Calculated properties

compound; space group; system; functional; remark; result; expt.
Ba2SrCa; F-43m; neutral Ba-on-Sr antisite, 32-atom cell; optB88-vdW; -; density of states within about 0.4 eV of the Fermi level 1.484 states/eV per atom; -
AgC2S2O6F6; P-1; free-standing 2D crystal, 2L; rVV10; -; calculated band gap 0.00 eV; -
Hf-Pd-Cu compound HfPd5Cu2; I4/mmm; (100) surface, 4.0 Å thick film; DFT-PBEsol; -; surface energy 1.95 J/m2; -
GdPd2Si2; Fmmm; -; DFT (r2SCAN); -; calculated band gap 0.00 eV; -
Fe-Pd compound Fe3Pd2; P4/mmm; platinum at the palladium position (Pt(Pd)) (site 2 of 2), 25% Pt substitution; rMS-RPBEl; -; "density of states within about 0.4 eV of the Fermi level 0.690 states/eV per atom; spin polarisation near the Fermi level -54.64 %; net spin moment of the cell 19.21 μB; largest spin moment on one atom 3.174 μB"; -
ordered Si0.5Sn0.5; Pmm2; neutral silicon vacancy (V(Si)) (site 3 of 6), 24-atom simulation cell; hybrid DFT (HSE06); -; calculated gap between filled and empty levels 0.000 eV; -
anti-rutile Ti2N; -; (001) surface, 6.0 Å thick film; DFT (r2SCAN); -; density of states within about 0.2 eV of the Fermi level 0.969 states/eV per atom; -
Nb5Cu4Si4 (niobium copper silicide); I4/m; palladium at the copper position (Pd(Cu)), 1 out of 12; SOGGA11; -; density of states within about 0.4 eV of the Fermi level 0.376 states/eV per atom; -
NbMoSn2S8 (niobium molybdenum tin sulfide); Pmm2; neutral niobium antisite on the tin site (Nb(Sn)) (site 2 of 2), relative to the pure elements, supercell of 24 atoms; rVV10; -; defect formation energy -2.20 eV; -
Cs2Mn3Te4 (cesium manganese telluride); Ibam; neutral tellurium vacancy (V(Te)), 36-atom simulation cell; DFT (r2SCAN); not the ground state; "mean outward shift of the defect site's first shell of neighbours -0.315 Å; largest shift of a host atom 0.599 Å"; -
Fe6Co2PdPtNi2; Cm; -; DFT (r2SCAN); -; "density of states within about 0.4 eV of the Fermi level 0.762 states/eV per atom; spin polarisation near the Fermi level -65.64 %; largest spin moment on one atom 3.013 μB"; -
HfZrSeO5; Pm; -; HSE06+D3(BJ); -; calculated band gap 1.95 eV; -
SrMg5TeSe5; P1; -; hybrid DFT (HSE06); -; calculated band gap 2.57 eV; -
hexagonal VSi2; -; (11-20) surface, 7.5 Å thick film; HISS; doubtful: it includes the strain energy of another functional's geometry; surface energy 2.48 J/m2; -
CoAl2; P4/mmm; Cd substituting for Al, 1 in 16; DFT (r2SCAN); -; density of states within about 0.4 eV of the Fermi level 0.392 states/eV per atom; -
GaAlPSb; Cm; -; DFT-PBEsol; -; calculated band gap 0.28 eV; -
enargite (Cu3AsS4); -; nickel at the copper position (Ni(Cu)) (site 1 of 2), 1 out of 12; optB88-vdW; doubtful: it includes the strain energy of another functional's geometry; substitution energy -0.07 eV; -
HfFe4Pt; F-43m; Ta substituting for Hf, 1 in 4; rMS-RPBEl; doubtful: it includes the strain energy of another functional's geometry; substitution energy 0.51 eV; -
Ba-Pt-Cu-Zn compound Ba2PtCuZn6; R-3m; -; PET-OMat-S (machine-learned potential); -; energy of formation -0.32 eV/atom; -
Ta-Pd-Cu compound TaPd2Cu; I4/mmm; (100) surface, 3.8 Å thick film; DFT (r2SCAN); -; density of states within about 0.2 eV of the Fermi level 1.231 states/eV per atom; -
ZnTe; P42/mnm; (100) surface, 18.5 Å film; r²SCAN+SOC; doubtful: it includes the strain energy of another functional's geometry; surface energy 0.19 J/m2; ZnTe (F-43m): surface energy = 0.56 J/m² ((110) face, fracture energy, fracture experiments)
wurtzite BeO; P6_3mc; -; DFT (r2SCAN); -; volume 6.9 Å³/atom; volume = 6.90 Å³/atom (diffraction)
Ru-Co-Cu-Al compound RuCoCuAl; F-43m; -; HISS; -; "density of states within about 0.2 eV of the Fermi level 0.286 states/eV per atom; spin polarisation near the Fermi level -3.15 %; largest spin moment on one atom 1.796 μB"; -
Ti-Pd compound Ti5Pd3; P4/mmm; (110) surface, 8.2 Å thick film; hybrid DFT (HSE06); -; calculated band gap 0.00 eV; -